PBE+U run on Mg2Nb2VO8 in C2/c, no. 15 finished: net magnetic moment μ = 0.00 μ_B/atom
r2SCAN+rVV10 run on TiFeCl6 in R3, no. 146 finished: net magnetic moment μ = 0.50 μ_B/atom
PBE+U run on NaNi3O2F6 in P2_1/c, no. 14 finished: net magnetic moment μ = 0.58 μ_B/atom
DFT-PBEsol run on KYCo2O6 in P4/mmm, no. 123 finished: net magnetic moment μ = 0.37 μ_B/atom
DFT-PBE run on L10 iron palladium in P4/mmm, no. 123 finished: net magnetic moment μ = 1.64 μ_B/atom [measured: FePd (alloy, Fm-3m): saturation moment per atom 1.685 μB (magnetic induction)]
AM05 run on CoNi5O6 in P-3m1, no. 164, under biaxial strain of +1.2% in the (0001) plane finished: net magnetic moment μ = 0.08 μ_B/atom
DFT-PBEsol run on La2MoN2O2 in P-6m2, no. 187, at a pressure of 3 GPa finished: net magnetic moment μ = 0.13 μ_B/atom
DFT (LDA) run on NiBrI in R3m, no. 160 finished: net magnetic moment μ = 0.00 μ_B/atom
DFT-PBEsol run on Fe4CoPtNi4 in Pm, no. 6, under biaxial strain of +4.5% in the (001) plane finished: net magnetic moment μ = 1.58 μ_B/atom
DFT (LDA) run on antiperovskite Co3InN, opposite spins on successive (111) layers finished: net magnetic moment μ = 0.00 μ_B/atom
MS2 run on Er3AlN in Pm-3m, no. 221 finished: net magnetic moment μ = 1.71 μ_B/atom
DFT-PBE run on CrF3 (chromium(III) fluoride) in R-3c, no. 167, under biaxial strain of +1.2% in the (0001) plane finished: net magnetic moment μ = 0.75 μ_B/atom
DFT-PBE run on PtPdNi2 in I4/mmm finished: net magnetic moment μ = 0.54 μ_B/atom
LAK run on Mn3Pt in Pm-3m, no. 221 (remark: not the ground state) finished: net magnetic moment μ = 3.11 μ_B/atom
rSCAN run on Fe5Pt3Ni2 in P4/mmm, no. 123 finished: net magnetic moment μ = 1.74 μ_B/atom
DFT-PBE run on Sr2RhO4 (distrontium rhodate) in I4/mmm, no. 139 finished: net magnetic moment μ = 0.12 μ_B/atom
DFT-PBEsol run on CoNiF4 in P2_1/c, no. 14, -2.25% uniaxial deformation along [010] finished: net magnetic moment μ = 0.00 μ_B/atom
DFT-PBE run on TiMoCo4 in P-6m2, +2.4% shear strain between [0001] and [1-100] finished: net magnetic moment μ = 0.43 μ_B/atom
PBE+U run on CuSb2VO6 in P2_1/c, no. 14 finished: net magnetic moment μ = 0.00 μ_B/atom
DFT-PBE run on Mn4Hf2Si3Ge in Pma2, no. 28 finished: net magnetic moment μ = 0.40 μ_B/atom
DFT-PBEsol run on TaRuO4 in P2_1/c, no. 14 finished: net magnetic moment μ = 0.04 μ_B/atom
vdW-DF-C09 run on LiFeAs2O7 in C2, no. 5 finished: net magnetic moment μ = 0.45 μ_B/atom
DFT-PBE run on Li3Cr2Zn3 in P4mm, +1.5% biaxial strain in the (001) plane finished: net magnetic moment μ = 0.95 μ_B/atom
PBE+U run on La3CoSnO8 in Cmcm, no. 63 finished: net magnetic moment μ = 0.00 μ_B/atom